An ultrathin sheet of PtTaS4 was studied in PBE, where its calculated band gap equals 0.00 eV. Within MACE-MPA-0+D3(BJ) (machine-learned potential), Ti2MgBaO6 (space group Pmm2, orthorhombic) (remark: without LO-TO splitting) is found to have a highest zone-center phonon frequency of 742 cm-1. Within rSCAN, AlB2-type niobium diboride (space group P6/mmm, hexagonal) is found to have a density of states within about 0.2 eV of the Fermi level of 0.328 states/eV per atom and a mean Fermi velocity of 8.523 10⁵ m/s. Within r2SCAN, CaTaPd4P4 (space group C2/m) is found to have a calculated band gap of 0.00 eV. Within vdW-DF2, Zn2KRbF6 (space group Fm-3m, cubic) is found to have a calculated smallest direct gap of 3.986 eV. Within PBE+D3(BJ), GaBNAs (space group P-6m2) is found to have a formation energy of 0.17 eV/atom. Ti3ZrSi8 (space group Amm2, orthorhombic) (ε_[010] = +1.6%, uniaxial) was studied in r2SCAN, where its longest distance from Ti to its first shell of neighbours equals 2.975 Å and its mean transverse strain equals -0.409 %. BiY3O4Se2 (space group Amm2, orthorhombic) ((010)-plane biaxial strain: +0.5%) was studied in r2SCAN, where its lattice constant a equals 5.452 Å, its lattice constant b equals 5.414 Å, its lattice constant c equals 12.17 Å, its density equals 6.452 g/cm³, its mean distance to the nearest neighbour equals 2.437 Å and its shortest distance from Y to its first shell of neighbours equals 2.228 Å. CdMgTe2 (space group R3m, rhombohedral) was studied in PBEsol, where its calculated smallest direct gap equals 1.276 eV. Within PBE, MgZn3O4 (space group P3m1) (-2% uniaxial strain along [0001]) is found to have a lowest optical phonon at the zone centre (negative if imaginary) of 71.11 cm⁻¹. rocksalt tungsten mononitride was studied in optB88-vdW, where its volume equals 10.4 Å³/atom. In the lab, WN (P-6m2) shows a volume of 10.23 Å³/atom (diffraction). In3Cu5O4 (space group C2/m) was studied in PBEsol, where its lattice constant a equals 10.11 Å, its lattice constant b equals 5.798 Å, its lattice constant c equals 7.634 Å, its density equals 6.278 g/cm³, its mean distance to the nearest neighbour equals 1.974 Å and its β of the conventional cell equals 120.9 °.